Computed values

Crystal; Symmetry; Case; measured; Method; Remark; Result
M-yttrium orthoniobate(0 1 0) slab; -; slab thickness = 10.9 Å; -; GGA-PBEsol; -; "mean NN distance 1.926 angstrom; slab thickness d between the centres of the outermost atoms 10.10 angstrom; shortest interatomic distance 1.838 angstrom"
CoNiGeSi(0 1 0) slab; Pmn2_1; slab thickness = 15.8 Å; -; GGA-PBE; -; D(E) averaged from about 0.2 eV below to about 0.2 eV above E_F 0.637 states/eV per atom
ordered InSe0.5S0.5; -; P_{Se} defect in a sheet, 1 in every 9 substituted; -; HSE06@PBE; -; "calculated largest eigenvalue gap in the neighborhood of the Fermi level 1.099 eV; calculated electronic gap between occupied and empty levels 0.909 eV; total magnetization of the cell 1 μB; largest local spin magnetic moment μ_spin 0.203 μB"
C15 Laves phase TaV2; -; -; a = 7.16 Å (diffraction); GGA-PBEsol; -; a-axis lattice constant 7.047 angstrom
BeGeAs2; P3m1; neutral V_{Be} defect, supercell size: 36 atoms, reference: pure elements; -; GGA-PBEsol; -; formation enthalpy 1.85 eV
Au2O3; Fdd2; -; -; GGA-PBEsol; -; calculated smallest valence-to-conduction band gap at the same k-point 1.067 eV
AgTaS3(1 1 0) slab; Cmcm; slab thickness = 6.6 Å; -; GGA-PBE; -; E_surf 0.67 J/m²
ferruccite (sodium borofluoride); -; (0 0 1) facet, slab thickness = 13.8 Å; -; r²SCAN; -; E_surf 0.19 J/m²
ordered GeS0.5Se0.25Te0.25; Pm; N_{S} defect (site 2 of 2), doped with 12.5% nitrogen; -; r²SCAN+rVV10; -; "calculated largest eigenvalue gap in the neighborhood of the Fermi level 0.503 eV; calculated electronic gap between occupied and empty levels 0.000 eV"
NaAlSi; -; slab model of the (100) surface, around 8 angstroms thick, outermost aluminum swapped out for tin; -; r²SCAN+D3(BJ); doubtful; D(E) averaged from about 0.2 eV below to about 0.2 eV above E_F 0.150 states/eV per atom
Li2AgAl(1 1 0) slab; F-43m; slab thickness = 8.8 Å; -; GGA-PBE; -; WF 3.88 eV
ordered Mg0.25Cd0.5Hg0.25Se; Pmm2; -; -; LDA; -; formation enthalpy -0.63 eV atom⁻¹